Computed values

[r2SCAN] W2Ga5 (No. 127), (110) face, terminated by 2 Ga (out of WGa2), with W (out of WGa2) and 2 Ga beneath: vacuum work function = 4.50 eV
[r2SCAN] HfNbC2 (No. 166), (0001) face, terminated by a half-occupied layer of Nb, with C beneath: vacuum work function = 3.04 eV
[r2SCAN] filled β-Mn-type Mo3Pd2N, (111) face, terminated by 3 Pd, with 3 Mo beneath: vacuum work function = 4.25 eV
[r2SCAN] SrPt3Al2 (No. 191), (0001) face, SrAl2-terminated, with 3 Pt beneath: vacuum work function = 3.87 eV
[r2SCAN] La5N4F (No. 71), (001) face, terminated by a half-occupied layer of LaF, with N beneath: vacuum work function = 2.10 eV
[r2SCAN] GdFe4B (P6/mmm), (0001) surface, ending in 3 Fe over GdB2: vacuum work function = 4.62 eV
[r2SCAN] V5Ga2C3 (No. 166), (0001) face, V-terminated, with C beneath: vacuum work function = 4.75 eV
[r2SCAN] Ba2Ti2Fe2As4O (No. 139), (001) face, terminated by a half-occupied layer of Ba, with As and Ti2O beneath: vacuum work function = 1.11 eV
[r2SCAN] Mn3As (No. 63), (001) face, Mn3As-terminated, with Mn3As beneath: vacuum work function = 4.36 eV
[r2SCAN] dhcp La, (0001) face, La-terminated, with La beneath: vacuum work function = 3.22 eV [expt.: La (P63/mmc): work function 3.5 eV (photoelectric measurement)]
[r2SCAN] Zr5AlSb3 (No. 193), (0001) face, Zr2Al-terminated, with Zr3Sb3 beneath: vacuum work function = 3.36 eV
[r2SCAN] C14 YMg2 (No. 194), (10-10) face, terminated by a half-occupied layer of Mg, with 2 Mg and Y2Mg beneath: vacuum work function = 3.59 eV
[r2SCAN] CsCl-type SmCd, (111) face, terminated by a half-occupied layer of Cd, with Sm beneath: vacuum work function = 3.15 eV
[r2SCAN] CrAl2 (No. 62), (013) face, CrAl2-terminated, with CrAl2 beneath: vacuum work function = 4.35 eV
[r2SCAN] Mg3Ir3Si8 (No. 216), (111) face, terminated by a half-occupied layer of Mg, with 6 Si beneath: vacuum work function = 3.83 eV
[r2SCAN] TbAl2Si2 (No. 164), (10-10) face, Tb-terminated, with AlSi beneath: vacuum work function = 2.75 eV
[r2SCAN] ScRhSi (No. 62), (001) face, Sc-terminated, with Si beneath: vacuum work function = 2.95 eV
[r2SCAN] YNi6Si4 (P-6m2), (20-21) surface, ending in NiSi over Ni: vacuum work function = 4.52 eV
[r2SCAN] NiGaGe (No. 216), (110) face, terminated by a half-occupied layer of NiGaGe, with NiGaGe beneath: vacuum work function = 4.68 eV
[r2SCAN] La2Ni4GaP3 (P-4m2), (100) surface, ending in LaNi2GaP over LaNi2P2: vacuum work function = 3.87 eV
[r2SCAN] ZrRu6P4 (No. 187), (20-21) face, P-terminated, with Ru beneath: vacuum work function = 4.58 eV
[r2SCAN] YSc (No. 51), (001) face, Y-terminated, with Sc beneath: vacuum work function = 3.23 eV
[r2SCAN] Ca3Ga3Ge3O14 (P321), (11-20) surface, ending in 2 O over 2 Ga: vacuum work function = 7.91 eV
[r2SCAN+rVV10] La6P5 (C2/m), (10-1) surface, ending in La over La4P5: vacuum work function = 2.83 eV
[r2SCAN] Heusler YAg2In, (100) face, YIn-terminated, with 2 Ag beneath: vacuum work function = 3.54 eV
[r2SCAN] hcp Au (P63/mmc), (10-11) surface, ending in Au over Au: vacuum work function = 5.09 eV [expt.: Au (phase not stated): work function 5.1 eV (typical value, very clean surface)]
[r2SCAN+rVV10] La6SbP2Te3 (No. 12), (001) face, La-terminated, with Te beneath: vacuum work function = 3.15 eV
[r2SCAN] La2Mg4RhIr (No. 38), (100) face, Mg-terminated, with LaRh beneath: vacuum work function = 3.29 eV
[r2SCAN] BaPt (No. 194), (10-11) face, terminated by a half-occupied layer of Pt, with Ba beneath: vacuum work function = 2.74 eV
[r2SCAN+rVV10] Cu3O2(AsF6) (No. 12), (001) face, O-terminated, with 3 Cu beneath: vacuum work function = 5.29 eV
[r2SCAN+rVV10] Ca8Sb5Te (No. 82), (101) face, Sb-terminated, with Ca and Te beneath: vacuum work function = 4.26 eV
[r2SCAN] MgPdAgGa (F-43m), (100) surface, ending in PdAg over MgGa: vacuum work function = 4.40 eV